First-principles data

Task: estimate the PBE0 result for neutral interstitial fluorine (F(i)) in CuAu-ordered In0.5Ga0.5Sb (32-atom supercell).
Answer: net spin moment of the cell 2.995 μB and largest spin moment on one atom 0.104 μB

Task: estimate the GGA-PBEsol result for a substitutional cadmium impurity at the aluminum site (CdAl) (site 1 of 3) in Ag2Al5 in R-3m (x_Cd = 5%) (remark: doubtful).
Answer: density of states within about 0.4 eV of the Fermi level 0.329 states/eV per atom

Task: estimate the AM05 result for a substitutional tungsten impurity at the molybdenum site (WMo) in MoGeSi in I4mm (x_W = 20%).
Answer: density of states within about 0.4 eV of the Fermi level 0.192 states/eV per atom

Q: What does HSE06@PBE give for ordered W0.5Mo0.5S2 in Pm?
A: The calculated band gap is 1.34 eV.
In the lab, W0.5Mo0.5S2 (alloy, P63/mmc) shows a band gap of 1.4 eV (photoluminescence at ambient conditions).

Task: estimate the GGA-PBE result for a CaMg2Sb2(0001) slab in P-3m1 (slab thickness = 22.4 Å).
Answer: ionization potential 3.58 eV

Q: What does rev-vdW-DF2 give for a Ta2NbSi6(001) slab in C222 (slab thickness = 6.6 Å)?
A: The density of states within about 0.2 eV of the Fermi level is 0.864 states/eV per atom.

Task: estimate the MACE-MPA-0 (machine-learned potential) result for Y2HfSiO7 in Cm.
Answer: shear modulus (Hill average) 36.30 GPa, Young's modulus (Hill average) 97.72 GPa, Poisson's ratio (Hill average) 0.346, longitudinal speed of sound in a polycrystal 5.542 km/s, transverse speed of sound in a polycrystal 2.688 km/s and elastic Debye temperature 365.3 K

Q: What does LDA (VWN) give for a sheet of orthorhombic GeS in Pnma (1 layer)?
A: The calculated band gap is 1.58 eV.
In the lab, GeS (Pnma) shows a band gap of 1.6 eV (nanostructure, 60 layers, absorption edge).

Q: What does TPSS give for the (010) surface of CdSb in Pbca (8.3 Å film) (remark: doubtful: it includes the strain energy of another functional's geometry)?
A: The surface energy is 0.30 J/m².

Q: What does GGA-PBEsol give for a NbW(010) slab in Cmmm (slab thickness = 11.4 Å) (remark: doubtful: it includes the strain energy of another functional's geometry)?
A: The surface energy is 3.03 J/m².

Task: estimate the GGA-PBEsol result for K2NiF6 in Fm-3m.
Answer: static permittivity 5.5

Task: estimate the GGA-PBE result for an ordered Zr0.5Ti0.5O2(100) slab in P21 (slab thickness = 14.5 Å).
Answer: electron affinity 4.50 eV